DFT results

formula  symmetry  case  theory  remark  result  experimental value
rhombohedral SrLaPSe  R3m  -  DFT-PBEsol  doubtful  static dielectric constant ε$_{0}$ 20.2  -
tetragonal UCu$_{2}$Si$_{2}$  P4/nmm  +1% biaxial strain parallel to (100)  DFT-HSE06  -  magnetic moment per atom 0.43 Bohr magnetons per atom  unstrained UCu2Si2 (I4/mmm): saturation moment per atom = 0.31 μB (single crystal, 4.2 K, magnetisation)
trigonal HfZr$_{4}$Se$_{5}$Te$_{5}$  P3m1  ε = +3% along [1$\bar{1}$00], all other strain components zero  r2SCAN+rVV10  -  mean NN distance 2.779 Å; minimum distance from Te to its nearest neighbors 2.871 Å; longest center-to-vertex distance in the Te coordination polyhedron 2.950 Å  -
monoclinic NbOBrI$_{2}$  C2/m  -  rev-vdW-DF2  -  calculated E$_{g}$^dir 0.720 eV  -